Computed values

tetragonal InCd₂CuS₄ in I-42m, no. 121
functional: r2SCAN
h⁺ polaron eff. mass: 1.3 m₀

orthorhombic FeBiY₂O₇ in Imma, no. 74
functional: r2SCAN + SOC
Fe orbital magnetic moment (spin quantization axis along b): 0.017 Bohr magnetons
m_orb(Fe) for M ∥ c: 0.015 Bohr magnetons

amorphous Sc0.8La0.2O1.5 on GaN
functional: r2SCAN
remark: a learned potential made the glass
dielectric layer mass density: 4.271 g/cm^3
gate dielectric optical permittivity ε_opt: 4.143

tetragonal Cr₂MoV₃ in P4/mmm, no. 123
functional: r2SCAN
magnon velocity (minimum): 75 km s⁻¹

trigonal IrFeZnO₆ in P-31c, no. 163, 193Ir Mössbauer effect
functional: r2SCAN
quadrupole splitting (QS) at the Ir site: -1.31 mm/s
zz component of the Ir electric-field-gradient tensor in its principal axis system: -7.46 ×10²¹ V/m²
Ir-site field-gradient asymmetry parameter: 0.94

KNbO3/BaTiO3 on SrTiO3(001)
functional: a dielectric-dependent hybrid + SOC
remark: this method failed a lab check: barrier for electrons
electron barrier from KNbO₃ into BaTiO₃: 0.449 eV

hcp cobalt
functional: r2SCAN + SOC
anisotropy constant K: 0.85 MJ/m³
magnetocrystalline anisotropy (MCA): 0.056 meV per magnetic atom
μ₀H_a: 1.1 T
magnetic hardness parameter κ: 0.54
BH_max limit: 723 kJ/m³
lab value: magnetic anisotropy constant 0.41 MJ/m³ (hexagonal, 298 K, K1)

CuAu-ordered Ga₀.₅Al₀.₅N
functional: r2SCAN
maximum Pockels coefficient r_max: 0.33 pm/V
maximum n³r: 3.54 pm/V
highest n³r normalized by the relative permittivity in the field direction: 0.40 pm/V

witherite (barium carbonate), calculated at 300 K
functional: r2SCAN
κ_lat (a axis): 2.7 W/mK
κ_lat (b axis): 3.0 W/mK
κph ∥ c: 2.9 W/mK
lab value: thermal conductivity 2.3 W/(m K) (polycrystal, 99% dense, 308 K, steady state)

hexagonal In₃AuPd₅ in P6₃/mcm, no. 193, 197Au Mössbauer effect
functional: r2SCAN
quadrupole splitting (QS) at the Au site: -1.50 mm/s
zz component of the Au electric-field-gradient tensor in its principal axis system: -14.1 ×10²¹ V/m²
Au-site field-gradient asymmetry parameter: 0.00

tetragonal Nb₂La₂Ge₂N in I4/mmm, no. 139
functional: r2SCAN
cell volume per atom: 20.9 Å³ per atom

triclinic TcHg₂BaF₈ in P-1, no. 2
functional: r2SCAN
zz component of the Hg electric-field-gradient tensor in its principal axis system: -53.3 ×10²¹ V/m²
Hg-site field-gradient asymmetry parameter: 0.09

hexagonal PtCo₃Sc₂ in P6₃/mmc, no. 194
functional: r2SCAN
zz component of the Pt electric-field-gradient tensor in its principal axis system: -28.0 ×10²¹ V/m²
Pt-site field-gradient asymmetry parameter: 0.00

Cu2Al2Te3S in C2
functional: r2SCAN and r2SCAN+rVV10
remark: signs depend on the cell's orientation
Pockels coefficient r61: 0.36 pm/V

La5GaGe2 in I4/mcm
functional: r2SCAN
cell volume per atom: 29.4 Å³ per atom

tetragonal Ir₄NiCo₄ in I4/mmm, no. 139
functional: r2SCAN + SOC
anisotropy constant K: 3.07 MJ/m³
magnetocrystalline anisotropy (MCA): 0.54 meV per magnetic atom

tetragonal Pt₉CrNb₂ in P4/mmm, no. 123
functional: r2SCAN + SOC
m_orb(Nb) for M ∥ c: -0.007 Bohr magnetons
orbital magnetic moment of niobium with spins along the a axis: -0.010 Bohr magnetons
orbital magnetic moment of chromium with spins along the a axis: 0.043 Bohr magnetons

trigonal IrHgTlCl₆ in P312, no. 149
functional: r2SCAN+rVV10
zz component of the Hg electric-field-gradient tensor in its principal axis system: 9.58 ×10²¹ V/m²
Hg-site field-gradient asymmetry parameter: 0.00
magnitude of CQ(Hg): 89.7 MHz
highest ν_NQR(Hg): 44.8 MHz

alpha-Sm2S3 in Pnma
functional: r2SCAN
E_form: -2.40 eV/atom
lab value: Sm2S3 (phase not stated): formation enthalpy -1058 kJ/mol, or -2.193 eV/atom (298.15 K)

monoclinic Au₂CuCa₈ in Cm, no. 8, 197Au Mössbauer effect
functional: r2SCAN
quadrupole splitting (QS) at the Au site: -1.60 mm/s
zz component of the Au electric-field-gradient tensor in its principal axis system: -14.8 ×10²¹ V/m²
Au-site field-gradient asymmetry parameter: 0.32

rhombohedral CrMn₃Se₈ in R-3m, no. 166
functional: r2SCAN + SOC
m_orb(Mn) for M ∥ c: 0.028 Bohr magnetons
m_orb(Cr) for M ∥ c: -0.008 Bohr magnetons
orbital magnetic moment of manganese with spins along the a axis: 0.028 Bohr magnetons
orbital magnetic moment of chromium with spins along the a axis: -0.008 Bohr magnetons

rhombohedral BaAl₂O₇B₂ in R32, no. 155, Ni_Al defect
functional: r2SCAN with HSE06 band edges
Ec − ε(-/2-): 0.11 eV

monoclinic NbAlSr₄O₈ in P2₁/c, no. 14, W_Nb defect
functional: r2SCAN with HSE06 band edges
emission linewidth at 300 K for hole capture by the 0 charge state: 0.59 eV

HfO2 in Pca21, interstitial Co
functional: r2SCAN with HSE06 band edges
zero-phonon line for electron capture in charge state +2: 3.50 eV

double perovskite NbInSr₂O₆ in P2₁/c, no. 14, Cr_Nb defect, under the most favorable growth conditions for the defect
functional: r2SCAN with HSE06 band edges
remark: further charges may be stable
defect formation energy of the +1 charge state for EF at the valence band edge: -0.16 eV
defect formation energy of the 0 charge state for EF at the valence band edge: 1.41 eV
defect formation energy of the -1 charge state for EF at the valence band edge: 3.51 eV
defect formation energy of the -2 charge state for EF at the valence band edge: 6.43 eV

monoclinic AsP₅ in Cm, no. 8, Si_P defect, site 2a: 0.6 0 0.7
functional: DD-RSH-CAM
ε(0/-) − Ev: 0.05 eV
Ec − ε(0/-): 0.67 eV

rhombohedral Fe₃Ti₂Ge in R-3m, no. 166
functional: r2SCAN + SOC
m_orb(Ti) for M ∥ c: -0.020 Bohr magnetons
m_orb(Fe) for M ∥ c: 0.047 Bohr magnetons
orbital magnetic moment of titanium with spins along the a axis: -0.027 Bohr magnetons
orbital magnetic moment of iron with spins along the a axis: 0.051 Bohr magnetons

triclinic Pu₃HgK₂O₁₂ in P-1, no. 2
functional: r2SCAN
cell volume per atom: 17.5 Å³ per atom

SrPtZnAl in R3m
functional: r2SCAN
zz component of the Pt electric-field-gradient tensor in its principal axis system: 23.6 ×10²¹ V/m²
Pt-site field-gradient asymmetry parameter: 0.00

tetragonal Au₂AgMg in I4/mmm, no. 139
functional: r2SCAN
zz component of the Au electric-field-gradient tensor in its principal axis system: 6.36 ×10²¹ V/m²
Au-site field-gradient asymmetry parameter: 0.00
magnitude of CQ(Au): 84.2 MHz
highest ν_NQR(Au): 42.1 MHz

tetragonal Nb₄O₅(100)/rhombohedral double perovskite Ba₂BiSbO₆(11-20) contact
functional: r2SCAN+rVV10 with HSE06 band edges
remark: this method failed a lab check: a barrier's change between two metals on one substrate
n-SBH: 0.30 eV

zinc-blende GeSi in F-43m, Cr on Si's site
functional: HSE06
remark: further charges may be stable
ε(0/-) − Ev: 0.58 eV
Ec − ε(0/-): 0.51 eV